Q: What does r2SCAN give for Sr2CN2F2 (11-20) (P-3m1) (6.0 Å film)?
A: The ionization energy is 3.90 eV.

Q: What does r2SCAN give for Sr_Ca in a sheet of CaHI (12.5% Sr)?
A: The ionization energy is 6.84 eV.

Task: estimate the vdW-DF-C09 result for LiC2HO2 (010) (P-1) (14.1 Å film).
Answer: ionization energy 6.21 eV

Q: What does r2SCAN give for Ga4N3P (11-20) (R3m) (6.7 Å film)?
A: The ionization energy is 5.35 eV.

Q: What does HSE06 give for GeO2 (100) (C2/m) (13.7 Å film)?
A: The ionization energy is 9.76 eV.

Task: estimate the mBEEF result for a two-dimensional structure of WMo2S6 (Cm) (1 layer).
Answer: ionization energy 6.26 eV

Task: estimate the HSE06 result for a (100) slab of Mg2TaN3 (about 10 Å thick ({11-20} on the underlying hexagonal axes), with Ca for the outermost Mg).
Answer: ionization energy 3.47 eV

Task: estimate the r2SCAN result for Be2SnSiP4 (100) (I-4) (10.5 Å film).
Answer: ionization energy 5.10 eV

Q: What does optB86b-vdW give for a two-dimensional structure of BiTe2 (C2/m) (1 layer)?
A: The ionization energy is 4.99 eV.

Task: estimate the WC result for Cs4RhO4 (100) (I4/m) (8.6 Å film) (remark: not the ground state).
Answer: ionization energy 1.19 eV

Q: What does HSE06 give for the (10-10) surface of SnSiGe2 (P-3m1) (7.1 Å film, hydrogen-capped)?
A: The ionization energy is 4.80 eV.

Task: estimate the r2SCAN result for a (010) slab of AgOF (about 10 Å thick (on the ordered crystal's own axes), with Au for the outermost Ag).
Answer: ionization energy 6.19 eV

Task: estimate the HSE06 result for YCuO3 (100) (Pnma) (12.4 Å film).
Answer: ionization energy 6.78 eV

Q: What does HSE06 give for CoI2O6 (001) (P21) (9.3 Å film)?
A: The ionization energy is 6.78 eV.

Q: What does r2SCAN+D3(BJ)-ATM give for the (001) surface of Cs4RuO4 (I4/m) (5.9 Å film) (remark: not the ground state)?
A: The ionization energy is 1.99 eV.

Q: What does MS0 give for BaV2O6 (010) (C2/m) (7.5 Å film)?
A: The ionization energy is 6.95 eV.

Task: estimate the MS1 result for Ba4SiCl4 (001) (C2/m) (9.7 Å film).
Answer: ionization energy 2.71 eV

Task: estimate the r2SCAN+rVV10 result for a neutral O vacancy (1-fold site) in a sheet of CoTeMoO6 (36-atom cell) (remark: not the ground state; doubtful).
Answer: ionization energy 5.54 eV

Q: What does HISS+SOC give for Sr2AuSb (110) (Fm-3m) (8.2 Å film)?
A: The ionization energy is 3.33 eV.

In experiments on Cu2SnS3 (Cc), the ionisation energy is 5.18 eV (powder, photoemission yield spectroscopy).
Task: estimate the MS1 result for the (100) surface of Cu2SnS3 (Cmc21) (11.4 Å film).
Answer: ionization energy 4.90 eV

Q: What does HSE12 give for Sc2Zr2O7 (010) (C2/m) (8.9 Å film)?
A: The ionization energy is 8.22 eV.

Task: estimate the PBEsol result for a (110) slab of Fr2Se (about 15 Å thick, with Cs for the outermost Fr).
Answer: ionization energy 3.16 eV

Q: What does r2SCAN+SOC give for fluorite NpO2 (110) (3.8 Å film)?
A: The ionization energy is 3.67 eV.

Task: estimate the HSE06 result for CsKPdH2 (110) (I4mm) (6.0 Å film).
Answer: ionization energy 3.18 eV